Computed values

Fe<sub>2</sub>W(10-11) in P6<sub>3</sub>/mmc; r2SCAN meta-GGA; work function: 4.33 eV
Y2AuS in Cmcm; DFT (PBEsol); bulk modulus: 96 GPa
Ca<sub>8</sub>Y in I4/mmm; r2SCAN meta-GGA; magnetic moment: 0.00 μB/atom
elpasolite CrF<sub>6</sub>NaRb<sub>2</sub>; r2SCAN+U; bulk modulus: 49 GPa
C<sub>2</sub>Ca<sub>3</sub>Ni<sub>7</sub> in R-3m; r2SCAN meta-GGA; formation energy: -0.14 eV/atom
Ba3Sb2O6 in P-1; diffusion Monte Carlo on cohesion (with LDA's fixed nodes); cohesive energy by diffusion Monte Carlo: 4.86 eV per atom
Y2ZnS in Cmcm; r2SCAN meta-GGA; magnetic moment: 0.00 μB/atom
Ga<sub>6</sub>Ti in P6<sub>3</sub>/mmc; r2SCAN meta-GGA; shear modulus: 48 GPa; Young's modulus: 122 GPa
BiLaSn(021) in Cmcm; r2SCAN meta-GGA; surface energy: 0.73 J/m2
NaS<sub>2</sub>Sn in R-3m; r2SCAN+rVV10; bulk modulus: 49 GPa
O<sub>4</sub>TiV in P-1; r2SCAN+U; largest atomic moment: 0.76 μB; magnetisation: 0.19 T; lead of parallel spins over the best other order: 1.1 meV per magnetic atom
AgAlMg<sub>2</sub>S<sub>4</sub> in I-42m; HSE06 hybrid DFT; computed least direct gap: 3.73 eV; computed band gap with spin-orbit coupling: 3.52 eV
Au<sub>3</sub>K<sub>3</sub>Sb<sub>2</sub> in R-3m; DFT (PBEsol); volume: 29.3 Å³/atom [measured: volume = 29.83 Å³/atom (diffraction)]
Zr5Sn4 in P63/mcm, (10-12) surface; r2SCAN meta-GGA; work function: 3.75 eV
BiMoO4 in P-1; HSE06 hybrid DFT; computed least direct gap: 1.92 eV
C<sub>4</sub>N<sub>4</sub>S<sub>3</sub>(10-1) in P2<sub>1</sub>/m; r2SCAN+rVV10; ionization potential: 6.27 eV
CuP4Se4I in Cmce; r2SCAN+rVV10; bulk modulus: 15 GPa
HfO<sub>6</sub>Ti<sub>2</sub> in C2/m; r2SCAN+DMFT at 600 K; share of one kind of magnetic ion in the states at the poorer edge of the gap by DMFT: 0.00 %
Ba<sub>3</sub>O<sub>6</sub>P<sub>2</sub> in P-1; r2SCAN meta-GGA; shear modulus: 22 GPa; Young's modulus: 58 GPa
MoO<sub>6</sub>Sc<sub>2</sub> in P4<sub>2</sub>/mnm; r2SCAN meta-GGA; bulk modulus: 196 GPa
Hf<sub>3</sub>N<sub>4</sub>Zr in Pm-3m; a learned potential, quasi-harmonic to first order, on a structure that the potential relaxed and DFT didn't; mean linear thermal expansion at 300 K by a learned potential: 6.1 10⁻⁶/K; mean linear thermal expansion from 300 to 1000 K by a learned potential: 7.2 10⁻⁶/K; mean Grüneisen parameter at 300 K by a learned potential: 1.82; thermal pressure coefficient at 300 K by a learned potential: 5.09 MPa/K; thermal expansion along a at 300 K by a learned potential: 6.1 10⁻⁶/K; thermal expansion along b at 300 K by a learned potential: 6.1 10⁻⁶/K
AlAs<sub>3</sub>Ca<sub>3</sub> in Pnma; HSE06 hybrid DFT; computed least direct gap: 1.35 eV
Ti3GeC2 in P63/mmc; r2SCAN meta-GGA; bulk modulus: 188 GPa [measured: bulk modulus = 169 GPa (sound velocities)]
zircon-type scandium phosphate in I4<sub>1</sub>/amd; HSE06 hybrid DFT; computed band gap: 6.70 eV [measured: band gap = 7.2 eV]
AsPRu in P2/m; r2SCAN meta-GGA; magnetic moment: 0.00 μB/atom
CCo<sub>2</sub>GaY in Cmcm; r2SCAN meta-GGA; volume: 13.7 Å³/atom
CaNi<sub>2</sub>O<sub>6</sub>Pr in P2<sub>1</sub>/m; r2SCAN meta-GGA; bulk modulus: 183 GPa
AlCo<sub>2</sub>Fe<sub>2</sub> in R-3m; PBEsol+DMFT at 600 K with a fixed double counting; magnetic ions' share of the states at the poorer edge of the gap by DMFT, taken as 0 if there is no gap or a wide band sets it: 0.00 %
Cu3Au-type Pt<sub>3</sub>V(111); r2SCAN meta-GGA; surface energy: 1.93 J/m2
AlO<sub>3</sub>Sb in R-3; AFQMC on cohesion (with the RPA's size correction); cohesive energy by AFQMC: 5.31 eV per atom; share of the cohesive energy that comes from correlation: 39 %
Co<sub>2</sub>Ga<sub>5</sub>Nd in Immm; r2SCAN meta-GGA; volume: 16.5 Å³/atom
MoO<sub>3</sub>Y in Pnma, u: 3.5, double counting: following, bands: r2scan, kelvin: 600; r2SCAN+DMFT at 600 K with U = 3.5 eV; magnetic ions' share of the states at the poorer edge of the gap by DMFT, taken as 0 if there is no gap or a wide band sets it: 79 %